Calculated properties

Crystal; Symmetry; Case; Functional; Volume [Å³ per atom]; measured
monoclinic Ga2AlTe3 (gallium aluminum telluride); C2/m, monoclinic; -; rVV10; 32; -
trigonal Cs3Ta2BiO9 (cesium tantalum bismuth oxide); P-3m1, trigonal; -; HSE06; 14; -
orthorhombic In3TiAl2Sb6 (indium titanium aluminum antimonide); Pmm2, orthorhombic; -; HSE06; 33; -
orthorhombic InGa2AlAs4 (indium gallium aluminum arsenide); Amm2, orthorhombic; -2% uniaxial strain along [100]; r2SCAN; 24; -
In2AlP2Sb; Cm; -; r2SCAN; 27; -
trigonal Ge2Si3C3; P3m1, trigonal; -; r2SCAN; 13; -
C15 NbCr2; Fd-3m; -; SevenNet-0 (machine-learned potential); 14; volume = 14.13 Å³/atom (diffraction)
LuTaO4; P2/c; -; HSE06; 12; volume = 11.92 Å³/atom (diffraction)
hexagonal ZnTe (zinc telluride); P63/mmc, hexagonal; -; MACE-MPA-0 (machine-learned potential); 24; ZnTe (F-43m): volume = 28.22 Å³/atom (diffraction)
rhombohedral Ni2Ge2STe3; R3m, rhombohedral; -; PBEsol; 21; -
Ta2NbSb; Ama2; -; PBEsol; 18; -
rhombohedral ScGaO3 (scandium gallium oxide); R-3c, rhombohedral; -; HSE06; 10; -
tetragonal intermetallic MgAuZn2; I4/mmm, tetragonal; -; r2SCAN; 16; -
monoclinic Cd3Hg3Se2Te4; Cm, monoclinic; +2.4% uniaxial strain along [010]; Stillinger-Weber (force field); 32; -
triclinic Hg4C4PN7; P1, triclinic; -; rVV10; 17; -
rhombohedral Mg3N2 (magnesium nitride); R-3c, rhombohedral; -; PET-MAD-S 1.6+D3(BJ) (machine-learned potential); 12; -
cubic MoFeCoSi (molybdenum iron cobalt silicide); F-43m, cubic; -; r2SCAN; 12; -
tetragonal Fe4TiSi3 (iron titanium silicide); P4/mmm, tetragonal; -; HISS; 10; -
triclinic HgSc2SeTe3; P1, triclinic; -; revM06; 35; -
Cu2HgTiSe4; I-42m; -; LDA; 22; -
Pb3Sn2SeTe4; R-3m; -; r2SCAN; 33; -
tetragonal Al2AsBi; I-42d, tetragonal; -; LC-ωPBE; 26; -
cubic intermetallic Nb2RuCu; Fm-3m, cubic; -; r2SCAN+rVV10; 15; -
Ba2Ag2SeTeBr2; P4mm; -; r2SCAN; 30; -